First-principles data

DFT (r2SCAN) predicts that Ti₂TaMo₂ (R-3m, rhombohedral) has a transport spin polarisation Pt (negative for minority spin) of 1 %, a lowest Drude plasma frequency in any crystal direction of 3.88 eV, a largest principal value of the plasma frequency tensor of 4.12 eV, a ρλ product of 10.4 10⁻¹⁶ Ω m², a ρ × λ (best axis) of 10.0 10⁻¹⁶ Ω m² and a ρλ figure of merit along the least favorable axis of 10.6 10⁻¹⁶ Ω m².

DFT (r2SCAN) gives Sc₂Rh₃Ge₅ (Cmc2₁, orthorhombic) an increase in Raman shift of the highest-energy Raman-allowed mode under a linear compression of 1% of 13.5 cm-1.

hybrid DFT (HSE06) gives AsIO₅ (C2/c, monoclinic) a computed minimum direct energy gap of 3.41 eV, a calculated density of 5.68 g/cm3 and a formation energy with respect to competing phases of 189 meV per atom.

DFT (r2SCAN) gives the (110) surface of PdAg (Pm-3m) a work function φ of 4.9 eV.

r²SCAN+rVV10 predicts that Ti₅NbC₃ (C2/m, monoclinic) has a formation energy per atom of -0.7 eV per atom.

DFT (r2SCAN) gives a (010) slab of Mg₂CdSeS₂ (Cmc2₁, orthorhombic) a surface energy γ of 0.5 J m⁻².

DFT (r2SCAN) predicts that AgCu₂NbSe₄ (P-42m, tetragonal) has a formation energy per atom of -0.6 eV per atom.

DFT (r2SCAN) predicts that Zr₆Co₂N (P2₁/c, monoclinic) has a rigidity modulus of 53 GPa and an E of 139 GPa.

DFT (r2SCAN) gives Hf₅TaC₄ (C2/m, monoclinic) a rigidity modulus of 74 GPa and an E of 198 GPa.

r²SCANh predicts that rhombohedral CdTiO₃ has a low-frequency dielectric constant of 20. Measurements on CdTiO3 (R-3) find a static permittivity of 27 (powder, in the basal plane, infrared reflectance).

DFT (r2SCAN) predicts that Pd13Te2 (P-1) has a net spin moment of 0.0 μ_B/atom.

r²SCAN+rVV10 predicts that Cs₂AgZn(SCN)₅ (Pmn2₁, orthorhombic) has a volume per atom of 22 A^3/atom. When Cs2AgZn(SCN)5 (Pmn21) is measured, the volume is 22.55 Å³/atom (293 K, diffraction).

DFT (r2SCAN) predicts that the (20-21) surface of LaAg2Zn3 (P6/mmm) has a surface energy γ of 1.1 J m⁻².

DFT (r2SCAN) predicts that Sc₅Se₆ (C2/m, monoclinic) has a compression modulus of 72 GPa.

DFT (r2SCAN) predicts that Ta₂Nb₂AuC₃ (P6₃/mmc, hexagonal) has a compression modulus of 253 GPa.

Meep, on r²SCAN+rVV10 with the gap of HSE06 gives AlGeSe (R-3m, rhombohedral) a flat-lens zone efficiency η under 633 nm illumination of 53.2 %.